How well do first-principles methods describe Cs2SiP2 (Ibam)?

### Volume
| source | value | notes |
|---|---|---|
| DFT-LDA | 30.32 Å³/atom | calculated |
| r2SCANh | 33.3 Å³/atom | calculated |
| r2SCAN+rVV10 | 32.35 Å³/atom | calculated |
| MACE-MPA-0+D3(BJ) (machine-learned potential) | 31.34 Å³/atom | calculated |
| GGA-PBE | 34.32 Å³/atom | calculated |
| MS-PBEl | 35.72 Å³/atom | calculated |
| HSE | 33.63 Å³/atom | calculated |
| PET-OMat-S (machine-learned potential) | 34.45 Å³/atom | calculated |
| GGA-PBEsol | 32 Å³/atom | calculated |
| MACE-MPA-0 (machine-learned potential) | 32.9 Å³/atom | calculated |
| LAK | 33.67 Å³/atom | calculated |
| PBEsol+D3(BJ) | 30.04 Å³/atom | calculated |
| PET-OMAD-S+D3(BJ) (machine-learned potential) | 29.77 Å³/atom | calculated |
| r²SCAN | 33.44 Å³/atom | calculated |
| expt. | 32.66 Å³/atom | diffraction |